First-principles data

DFT (PBEsol) predicts that trigonal KInW₂O₈ in P3̄m1, #164 has a mean high-frequency relative permittivity of 2.962, a n_avg (long-wavelength limit, mean over directions) of 1.721 and a birefringence (ne − no) of -0.044.

rVV10 gives 3R-MoSe₂ (+1.5% uniaxial strain along [1-100], other dimensions held) a strain energy per atom of 2.339 meV/atom and a σ (uniaxial, tension positive) of 2.308 GPa.

PET-OMAD-S (machine-learned potential) predicts that tetragonal Zn₂AsBr in P4̄m2, #115 has a G_Hill of 17.69 GPa, a Young's modulus E in the Hill approximation of 46.68 GPa, a stiffness matrix element C11 of 91.51 GPa, a stiffness matrix element C12 of 18.79 GPa, a stiffness matrix element C13 of 32.28 GPa and a stiffness matrix element C33 of 48.81 GPa.

DFT (PBEsol) predicts that tetragonal LiZn₂GaAl in I4̄m2, #119 has an average DOS within approximately ±0.2 eV of the Fermi level of 0.378 states/eV per atom.

hybrid DFT (HSE06) gives tetragonal TiNi₂Al in P4/mmm, #123 an average DOS within approximately ±0.2 eV of the Fermi level of 0.558 states/eV per atom and an average vF of 4.620 10⁵ m/s.

DFT (PBEsol) predicts that tetragonal CuAu₂Zn in P4/mmm, #123 has a stiffness matrix element C33 of 163.9 GPa, a stiffness matrix element C44 of 63.89 GPa, an isotropically averaged Drude plasma energy of 8.182 eV, a bare in-plane plasma frequency ωp,ab of 8.417 eV, an intraband plasma frequency ωp (E ∥ c) of 7.691 eV and a ⟨ρλ⟩ (orientational average) of 8.332 10⁻¹⁶ Ω m².

GFN1-xTB (tight binding) predicts that orthorhombic SnGe in Pmna, #53 (+2% uniaxial strain along [010]) has a strain energy per atom of 1.895 meV/atom and a σ (uniaxial, tension positive) of 1.281 GPa.

DFT (r2SCAN) gives tetragonal Nb₂Ni in I4/mcm, #140 (+0.8% biaxial strain in the (100) plane) an average DOS within approximately ±0.2 eV of the Fermi level of 1.108 states/eV per atom, a strain energy per atom of 1.727 meV/atom and an average of the two in-plane principal stresses (tension taken as positive) of 2.194 GPa.

As measured, Al4CO4 (Cmc21) has a = 5.76, b = 8.537, c = 9.121 Å (diffraction, on the paper's own axes). DFT (r2SCAN) predicts that orthorhombic Al₄CO₄ in Cmc2₁, #36 (-2% uniaxial strain along [010]) has an a of 5.765 Å, a cell parameter along the b axis of 8.368 Å, a c of 9.148 Å, a mass density of 2.768 g/cm3, a mean nearest-neighbour distance of 1.796 Å and a shortest C–neighbor distance in the first coordination shell of 1.898 Å.

hybrid DFT (HSE06) gives SnHf2SiO8 in C2/m a computed Eg of 3.72 eV.

DFT (PBEsol) gives tetragonal RbNaCdTe₂ in I4̄m2, #119 a hole effective mass mh* harmonically averaged over directions of 0.301 m0, a G_Hill of 8.41 GPa, a Young's modulus E in the Hill approximation of 21.93 GPa, a stiffness matrix element C11 of 38.86 GPa and a stiffness matrix element C12 of 10.11 GPa.

GAM gives orthorhombic In₃AlAs₂Sb₂ in Pmm2, #25 (+2% uniaxial strain along [010]) a volume per atom of 33.0 A^3/atom.

DFT (PBEsol) predicts that orthorhombic Nb₄N₃ in Cmmm, #65 has a Debye temperature derived from elastic moduli of 590.4 K.

DFT (r2SCAN) gives trigonal InGa₄AlSb₆ in P3m1, #156 (remark: without LO-TO splitting) a highest optical phonon frequency at Γ of 323 cm-1.

DFT (PBEsol) predicts that rhombohedral Pb₂AsI in R3̄m, #166 has a volume per atom of 31.9 A^3/atom.

hybrid DFT (HSE06) gives cubic CrRu₂Ga in Fm3̄m, #225 (remark: doubtful) a magnetization M of 0.45 μ_B/atom.

DFT (PBEsol) predicts that Y2GaAlN4 in I-4 has a hole effective mass mh* harmonically averaged over directions of 1.130 m0.

LAK gives tetragonal KTaAs₂ in I4̄2d, #122 a ΔHf of -0.33 eV/atom.

rVV10 gives HfSeTe in P-3m1 (remark: without LO-TO splitting) a highest optical phonon frequency at Γ of 202 cm-1.

DFT (r2SCAN) gives rhombohedral HgGa₄As₄S in R3m, #160 a ΔHf of -0.43 eV/atom.

DFT (PBEsol) gives tetragonal YNbO₄ a static dielectric constant of 21.0.

DFT (LDA) predicts that rhombohedral Ca₂LaAl₉ in R3̄m, #166 has a ΔHf of -0.34 eV/atom.

DFT (PBEsol) predicts that cubic CaHg₃F₈ in Pm3̄m, #221 has a volume per atom of 14.0 A^3/atom.

DFT (PBEsol) gives VNi6In in P4/mmm a stiffness matrix element C33 of 291.8 GPa, a stiffness matrix element C44 of 122.2 GPa, a ν (Hill average) of 0.292, a longitudinal sound velocity vl (polycrystalline) of 6.046 km/s, a S-wave velocity of the polycrystalline material of 3.277 km/s and a Debye temperature derived from elastic moduli of 481.3 K.

HISS predicts that tetragonal YScIn₂N₄ in P4mm, #99 (-2% biaxial strain in the (001) plane) has a computed Eg of 2.21 eV.

HLE17 predicts that rhombohedral Zr₂Pt₂GeSn in R3m, #160 has a computed Eg of 0.83 eV.

SevenNet-0 (machine-learned potential) gives monoclinic Co₂PdNi₂ in C2/m, #12 a lowest optical-branch frequency at the BZ center (negative for an imaginary mode) of 141.4 cm-1.

PET-OMat-S (machine-learned potential) predicts that monoclinic Sc₃Co₆Cd₂In in C2/m, #12 has a volume per atom of 14.9 A^3/atom.

RPA@r2SCAN gives MoSi2-type Ti₂Zn a ΔHf of -0.17 eV/atom.

hybrid DFT (HSE06) gives antiperovskite Sr₃SnO (-0.8% uniaxial strain along [001]) a strain energy per atom of 0.582 meV/atom and a σ (uniaxial, tension positive) of -0.993 GPa.

PBEsol+DMFT gives MnRuP4 in P2/m (on the lattice of MnRuAs4) a largest long-lived d-shell local moment in the paramagnetic state of 1.602 μB, an instantaneous d-shell moment (maximum over sites) of 2.377 μB and a quasiparticle mass enhancement of 3.129.

PET-OMat-S (machine-learned potential) predicts that rhombohedral Y₂Sc₃In₂N₇ in R3m, #160 has a G_Hill of 100.7 GPa, a Young's modulus E in the Hill approximation of 252.1 GPa, a stiffness matrix element C11 of 329.4 GPa, a stiffness matrix element C12 of 101.5 GPa, a stiffness matrix element C13 of 84.62 GPa and a stiffness matrix element C33 of 323.2 GPa.